First-principles data

According to r2SCAN meta-GGA, Al₂Mo₃ (P4/mbm, No. 127) has a crystal density of 7.466 g cm⁻³, a mean nearest-neighbour (NN) spacing of 2.531 Å, an a-axis length of 6.742 Å, a cell parameter along the c axis of 3.345 Å and a mean radius of the first coordination shell around the aluminum site of 2.473 Å.

According to DFT (PBEsol), NiTi₂F₉ (P-3m1, No. 164) has a crystal density of 3.098 g cm⁻³, a mean nearest-neighbour (NN) spacing of 1.886 Å, an a-axis length of 5.464 Å, a cell parameter along the c axis of 6.745 Å and a mean distance between the nickel site and the 6 closest atoms of 2.007 Å.

According to r2SCAN meta-GGA, Cu₂MgSrAs₂ (P-3m1, No. 164) has a crystal density of 5.636 g cm⁻³, a mean nearest-neighbour (NN) spacing of 2.614 Å, an a-axis length of 4.170 Å, a cell parameter along the c axis of 7.607 Å and a mean distance between the magnesium site and the 12 closest atoms of 2.870 Å.

At the r2SCAN meta-GGA level, Ga₂BaGeO₆ (R-3, No. 148) shows a crystal density of 5.323 g cm⁻³, a mean nearest-neighbour (NN) spacing of 2.002 Å, an a-axis length of 5.059 Å, a cell parameter along the c axis of 18.80 Å and a mean distance between the gallium site and the 3 closest atoms of 1.947 Å.

According to DFT (PBEsol), In₂CuCe (Cmcm, No. 63) has a crystal density of 8.326 g cm⁻³, a mean nearest-neighbour (NN) spacing of 2.801 Å, an a-axis length of 4.512 Å, a b-axis length of 10.71 Å, a cell parameter along the c axis of 7.153 Å and a mean distance between the copper site and the 9 closest atoms of 2.897 Å.

According to DFT (PBEsol), ZnHg₂BeTe₄ (R3m, No. 160) has a crystal density of 6.888 g cm⁻³, a mean nearest-neighbour (NN) spacing of 2.623 Å, an a-axis length of 4.363 Å, a cell parameter along the c axis of 43.25 Å and a mean distance between the beryllium site and the 4 closest atoms of 2.559 Å.

At the r2SCAN meta-GGA level, In₃B₂NAs₄ (Imm2, No. 44) shows a crystal density of 5.773 g cm⁻³, a mean nearest-neighbour (NN) spacing of 2.253 Å, an a-axis length of 3.702 Å, a b-axis length of 3.742 Å, a cell parameter along the c axis of 28.23 Å and a mean distance between the nitrogen site and the 2 closest atoms of 2.023 Å.

According to r2SCAN meta-GGA, Nb₃BaO₈ (C2/m, No. 12) has a crystal density of 4.304 g cm⁻³, a mean nearest-neighbour (NN) spacing of 1.935 Å, an a-axis length of 9.145 Å, a b-axis length of 6.035 Å, a cell parameter along the c axis of 7.610 Å and an interaxial angle β in the conventional cell of 91.51 degrees.

At the DFT (PBEsol) level, L12 ScPd3 (Pm-3m) shows a crystal density of 9.861 g cm⁻³, a mean nearest-neighbour (NN) spacing of 2.789 Å, an a-axis length of 3.944 Å and a mean distance between the scandium site and the 12 closest atoms of 2.789 Å. In experiments on it, a = 3.982 Å (diffraction).

At the r2SCAN meta-GGA level, AlGa₂P₃ (Cm, No. 8) shows a crystal density of 3.532 g cm⁻³, a mean nearest-neighbour (NN) spacing of 2.362 Å, an a-axis length of 16.81 Å, a b-axis length of 3.862 Å, a cell parameter along the c axis of 7.723 Å and an interaxial angle β in the conventional cell of 103.3 degrees.

According to DFT (PBEsol), Ni₃PtPd₂ (R-3m, No. 166) has a crystal density of 12.69 g cm⁻³, a mean nearest-neighbour (NN) spacing of 2.559 Å, an a-axis length of 5.259 Å, a cell parameter along the c axis of 19.15 Å and a mean distance between the palladium site and the 12 closest atoms of 2.644 Å.

At the DFT (PBEsol) level, Cu₂Y₂O₅ (P4₂/m, No. 84) shows a crystal density of 6.123 g cm⁻³, a mean nearest-neighbour (NN) spacing of 2.026 Å, an a-axis length of 6.233 Å, a cell parameter along the c axis of 5.374 Å and a mean distance between the copper site and the 4 closest atoms of 1.936 Å.

According to DFT (PBEsol), YbLiSe₂ (R-3m, No. 166) has a crystal density of 6.531 g cm⁻³, a mean nearest-neighbour (NN) spacing of 2.777 Å, an a-axis length of 3.947 Å, a cell parameter along the c axis of 19.11 Å and a mean distance between the selenium site and the 6 closest atoms of 2.780 Å.

At the HSE06+D3 level, Al₂Te₂S₃ (C2/m, No. 12) shows a crystal density of 3.631 g cm⁻³, a mean nearest-neighbour (NN) spacing of 2.432 Å, an a-axis length of 13.67 Å, a b-axis length of 3.717 Å, an interaxial angle β in the conventional cell of 126.8 degrees and a mean distance between the aluminum site and the 4 closest atoms of 2.368 Å.

According to DFT (PBEsol), Ag₃MnSe₄ (I-42m, No. 121) (alternating spin-up and spin-down (101) planes) has a crystal density of 6.071 g cm⁻³ and a mean nearest-neighbour (NN) spacing of 2.377 Å.

At the DFT (PBEsol) level, CoVNaP₂ (I-4m2, No. 119) shows a crystal density of 4.483 g cm⁻³, a mean nearest-neighbour (NN) spacing of 2.418 Å, an a-axis length of 3.854 Å, a cell parameter along the c axis of 9.716 Å and a mean distance between the sodium site and the 20 closest atoms of 3.184 Å.

According to r2SCAN meta-GGA, Nb₂PbS₆ (P-31m, No. 162) has a crystal density of 4.497 g cm⁻³, a mean nearest-neighbour (NN) spacing of 2.500 Å, an a-axis length of 6.348 Å, a cell parameter along the c axis of 6.193 Å and a mean distance between the niobium site and the 6 closest atoms of 2.447 Å.

At the DFT (PBEsol) level, Co₃CrV₄ (P4/mmm, No. 123) shows a crystal density of 7.690 g cm⁻³, a mean nearest-neighbour (NN) spacing of 2.468 Å, an a-axis length of 2.866 Å, a cell parameter along the c axis of 11.37 Å and a mean radius of the first coordination shell around the cobalt site of 2.607 Å.

According to r2SCAN+D3(BJ), Ti₃TeSe (Cmcm, No. 63) has a crystal density of 5.716 g cm⁻³, a mean nearest-neighbour (NN) spacing of 2.637 Å, an a-axis length of 4.827 Å, a b-axis length of 17.40 Å, a cell parameter along the c axis of 4.844 Å and a mean radius of the first coordination shell around the titanium site of 2.913 Å.

According to DFT (PBEsol), PdPt₂Fe (Pmmm, No. 47) has a crystal density of 16.22 g cm⁻³, a mean nearest-neighbour (NN) spacing of 2.677 Å, an a-axis length of 2.709 Å, a b-axis length of 3.803 Å, a cell parameter along the c axis of 5.489 Å and a mean distance between the palladium site and the 12 closest atoms of 2.729 Å.

According to r2SCAN meta-GGA, WZr₂Hf₃N₆ (P3m1, No. 156) has a crystal density of 11.89 g cm⁻³, a mean nearest-neighbour (NN) spacing of 2.225 Å, an a-axis length of 3.101 Å, a cell parameter along the c axis of 16.54 Å and a mean distance between the tungsten site and the 6 closest atoms of 2.193 Å.

According to r2SCAN meta-GGA, WTa₃As₄ (Pm, No. 6) has a crystal density of 12.20 g cm⁻³ and a mean nearest-neighbour (NN) spacing of 2.559 Å.

According to HSE06 hybrid DFT, Mg₄SiGeO₈ (F-43m, No. 216) (under biaxial strain of +0.75% in the (001) plane) has a crystal density of 3.957 g cm⁻³, a mean nearest-neighbour (NN) spacing of 1.811 Å, a smallest first-neighbour distance of silicon of 1.674 Å, a longest Si–X distance (X = first-shell neighbor) of 1.674 Å and a (001) out-of-plane strain of -0.556 %.

At the HSE06 hybrid DFT level, Ba₅As₂OTe (P4/mmm, No. 123) shows a crystal density of 5.015 g cm⁻³, a mean nearest-neighbour (NN) spacing of 3.053 Å, an a-axis length of 5.096 Å, a cell parameter along the c axis of 12.49 Å and a mean distance between the arsenic site and the 9 closest atoms of 3.607 Å.

At the rev-vdW-DF2 level, AsOF (P2₁/c, No. 14) shows a crystal density of 3.796 g cm⁻³, a b-axis length of 4.507 Å, a cell parameter along the c axis of 9.111 Å, an interaxial angle β in the conventional cell of 111.2 degrees and a shortest distance between arsenic and a neighbouring atom of 1.809 Å.

According to r2SCAN meta-GGA, Ta₃TiC₄ (C2/m, No. 12) has a crystal density of 12.14 g cm⁻³, a mean nearest-neighbour (NN) spacing of 2.201 Å, an a-axis length of 10.41 Å, a b-axis length of 3.139 Å, a cell parameter along the c axis of 5.436 Å and an interaxial angle β in the conventional cell of 100.1 degrees.

According to r2SCAN meta-GGA, GaAu₃ (Immm, No. 71) has a crystal density of 15.85 g cm⁻³, a mean nearest-neighbour (NN) spacing of 2.704 Å, an a-axis length of 3.621 Å, a b-axis length of 4.204 Å, a cell parameter along the c axis of 9.093 Å and a mean distance between the gallium site and the 8 closest atoms of 2.727 Å.

At the DFT (PBEsol) level, PtPd₅ (P-62m, No. 189) shows a crystal density of 13.71 g cm⁻³, a mean nearest-neighbour (NN) spacing of 2.714 Å, an a-axis length of 4.715 Å, a cell parameter along the c axis of 4.575 Å and a mean distance between the platinum site and the 12 closest atoms of 2.746 Å.

At the DFT (PBEsol) level, AlFe₃Nb₂ (P4/mmm, No. 123) shows a crystal density of 8.045 g cm⁻³, a mean nearest-neighbour (NN) spacing of 2.559 Å, an a-axis length of 2.978 Å, a cell parameter along the c axis of 8.851 Å and a mean distance between the niobium site and the 8 closest atoms of 2.582 Å.

According to r2SCAN meta-GGA, ZnSnP2 (Aem2) has a crystal density of 4.512 g cm⁻³, a mean nearest-neighbour (NN) spacing of 2.400 Å, an a-axis length of 8.001 Å, a b-axis length of 8.010 Å, a cell parameter along the c axis of 11.30 Å and a mean distance between the tin site and the 4 closest atoms of 2.525 Å. When ZnSnP2 (chalcopyrite, I-42d) is measured, the density is 4.527 g/cm³ (X-ray).

At the DFT (PBEsol) level, BiGaTe (Pnma, No. 62) shows a crystal density of 7.465 g cm⁻³, a mean nearest-neighbour (NN) spacing of 2.695 Å, an a-axis length of 16.58 Å, a b-axis length of 4.265 Å, a cell parameter along the c axis of 5.113 Å and a mean distance between the gallium site and the 4 closest atoms of 2.713 Å.

At the DFT (PBEsol) level, HfLi₄S₄ (I-42m, No. 121) shows a crystal density of 2.907 g cm⁻³, a mean nearest-neighbour (NN) spacing of 2.413 Å, an a-axis length of 5.961 Å, a cell parameter along the c axis of 10.76 Å and a mean distance between the hafnium site and the 4 closest atoms of 2.351 Å.